DFT results

Hg4As3P5 (P1), temperature: 600, bands: hse06, carriers: holes, doping: 19 by strained cells' stresses (r2SCAN+rVV10) -> longitudinal modulus, as AMSET was given it 94 GPa
Ge2IrO6 (P4_2/mnm) by r²SCAN -> shear modulus 118 GPa, Young's modulus 307 GPa
BeAlB3O7 (P-43m) by r2SCAN, at 300 K with vibrations -> volume at 300 K with vibrations by r2SCAN 8.15 Å³ per atom
lithium titanium sulfide Li2TiS3 (C2/c) by r2SCAN, of the electrons alone, at long wavelengths -> birefringence 0.671, refractive index 3.010
Zn3Si2As6H4 (I2_12_12_1) by r2SCANh -> computed band gap 2.2 eV
phosphorus pentoxide (C2/c) by PBE0 -> volume 9 Å³/atom; vs experimental value: P2O5 (Pnma): volume 11.69 Å³/atom (diffraction)
LuHfPbC (P63mc) by GGA-PBEsol -> formation energy -0.7 eV/atom
Ba4CuGaN4 (Cmmm), (001) surface by r2SCAN+rVV10 -> surface energy 0.6 J/m2
Mg5Al6O14 (C2/m), temperature: 300 by r²SCAN -> lattice thermal conductivity along c at 300 K by the Boltzmann equation in r2SCAN 11.59 W/(m K)
MgTaNbO4 (Pmma) by HSE -> formation energy -2.6 eV/atom
Si2Te3 (C2), temperature: 300 by Boltzmann equation in r2SCAN+rVV10 (remark: relaxed again to a volume 8% smaller than its try's) -> mean lattice thermal conductivity at 300 K by the Boltzmann equation in r2SCAN 0.89 W/(m K), lattice thermal conductivity in its worst direction at 300 K by the Boltzmann equation in r2SCAN 0.55 W/(m K), ratio of the best direction's lattice thermal conductivity to the worst's at 300 K by the Boltzmann equation in r2SCAN 2.03, mean width of the phonons, as a share of their frequency, at 300 K by the Boltzmann equation in r2SCAN 1.56 %, share of the lattice thermal conductivity that is tunnelling between modes at 300 K by the Boltzmann equation in r2SCAN 5.90 %
KNa2PO4 (Pna2_1) by r2SCAN, for one domain at 0 K -> size of the longitudinal piezoelectric coefficient d along c 6.0 pC/N
Ca2Mo2C3 (C2/m), (31-1) surface by GGA-PBEsol -> surface energy 1.3 J/m2
Cs2TlCdGaTe4 (P2_12_12_1), temperature: 300 by Boltzmann equation in r2SCAN -> mean lattice thermal conductivity at 300 K by the Boltzmann equation in r2SCAN 0.19 W/(m K), lattice thermal conductivity in its worst direction at 300 K by the Boltzmann equation in r2SCAN 0.16 W/(m K), ratio of the best direction's lattice thermal conductivity to the worst's at 300 K by the Boltzmann equation in r2SCAN 1.55, mean width of the phonons, as a share of their frequency, in r2SCAN at 300 K 6.1 %, share of the lattice thermal conductivity that is tunnelling between modes in r2SCAN at 300 K 47 %
Ag2MgSiSe4 (I-42m) by r2SCAN+rVV10 -> volume 25 Å³/atom
SnGeTe2 (R3m), (11-20) surface by r2SCAN+rVV10 -> surface energy 0.4 J/m2
Tl2Sb2O(PO4)2 (010) (P2_1/c) by r²SCAN -> surface energy 0.2 J/m2
Ge2ON2 (Cmc2_1) by HSE -> computed least direct gap 4.56 eV
AgAl2Ge2As5 (C2), temperature: 300, grain: 50 by Boltzmann equation in r2SCAN -> mean lattice thermal conductivity at 300 K by the Boltzmann equation in r2SCAN 8.05 W/(m K), lattice thermal conductivity in its worst direction at 300 K by the Boltzmann equation in r2SCAN 7.88 W/(m K), ratio of the best direction's lattice thermal conductivity to the worst's at 300 K by the Boltzmann equation in r2SCAN 1.05, mean width of the phonons, as a share of their frequency, at 300 K by the Boltzmann equation in r2SCAN 0.76 %, share of the lattice thermal conductivity that is tunnelling between modes at 300 K by the Boltzmann equation in r2SCAN 0.99 %, mean lattice thermal conductivity in r2SCAN at 300 K in grains of 50 nm 2.4 W/(m K)
intermetallic Cu6Zn6Al (Fmm2) by r²SCAN -> density 8.03 g/cm³, energy above competing phases 14 meV/atom, cohesive energy 2.89 eV/atom, states at Fermi level 0.15 per eV per atom
TmScRh2Te2 (P-4m2) by r2SCAN+rVV10 (remark: 4f levels left out) -> computed band gap 0.6 eV
ScSbO3 (R-3) by optB86b-vdW -> density 4.42 g/cm³, energy above competing phases 50 meV/atom
α-trititanium pentoxide by r²SCAN -> largest atomic moment 0.52 μB, magnetisation 0.25 T, size of the spin polarisation at Fermi level 100 %, lead of parallel spins over the best other order 5 meV per magnetic atom
osmium telluride OsTe3 (Pnnm), (001) surface plane by r2SCAN+rVV10 -> work function 4.8 eV
TmTh2Pt2AgSn3 (Amm2) by r2SCAN+rVV10 -> formation energy -0.9 eV/atom
zirconium titanate (I4_1/a) by r²SCAN -> static dielectric constant 30; vs experimental value: ZrTiO4 (disordered (high-temperature form), Pbcn): static permittivity 42.4 (ceramic, at 8.3 GHz, 94% dense, quenched, cation-disordered)
rubidium barium yttrium selenide RbBaYSe3 (C2/m) by r²SCAN -> density 4.66 g/cm³, energy above competing phases 48 meV/atom, cohesive energy 4.52 eV/atom
calcium nitride (20-1) (C2/m) by r²SCAN -> ionization energy 2.1 eV
BaCu2GeO4 (I41/acd) by r2SCAN+U -> net magnetic moment 0.0 μB/atom
Be4NbVN6 (P1) by at 0 K, r2SCAN -> largest clamped Pockels coefficient r 12.52 pm/V, largest clamped n³r over the permittivity along the field 8.84 pm/V, clamped n³r in the best direction 283.4 pm/V
lutetium copper tantalum oxide LuCu6Ta7O22 (C2) by r²SCAN -> bulk modulus 213 GPa
NaSmRhTaO6 (P2_1/m) by r²SCAN (remark: without LO-TO splitting) -> highest zone-center phonon frequency 924 cm-1